* Cs5CuBi2 (#166): r2SCAN volume per atom 47 Å3/atom
* Mn3Si (Fm-3m): MACE-MPA-0 (machine-learned potential) volume per atom 11 Å3/atom; vs lab value: volume = 11.71 Å³/atom (diffraction)
* MnPt4Zn3 (#47): PBEsol volume per atom 14 Å3/atom
* Li2SrGeS4 (#121): PET-OMAD-S (machine-learned potential) volume per atom 20 Å3/atom; vs lab value: volume = 20.73 Å³/atom (293 K, diffraction)
* RuPN (Pmn21): OFR2 volume per atom 11 Å3/atom
* Ta5Nb2Co6 (#166): r2SCAN volume per atom 14 Å3/atom
* TiNbS4 (#10): rev-vdW-DF2 volume per atom 19 Å3/atom
* Fe9Al2Ga (#71): PET-OMat-S (machine-learned potential) volume per atom 12 Å3/atom
* Cd3Hg9S10Se2 (#6): r2SCAN volume per atom 27 Å3/atom
* HfZr2Ga2 (#127): OFR2 volume per atom 19 Å3/atom
* FePtNi2 (#139): PBEsol volume per atom 12 Å3/atom
* Nb2NiSi2 (C2/m): r2SCAN volume per atom 14 Å3/atom
* In3Al2NP4 (#8): MACE-MPA-0+D3(BJ) (machine-learned potential) volume per atom 21 Å3/atom
* TiRu2Ni3Al4 (#99): r2SCAN volume per atom 13 Å3/atom
* Hf5C4N (#71): PET-OMat-S (machine-learned potential) volume per atom 12 Å3/atom
* NbVO5 (#129): PBEsol volume per atom 13 Å3/atom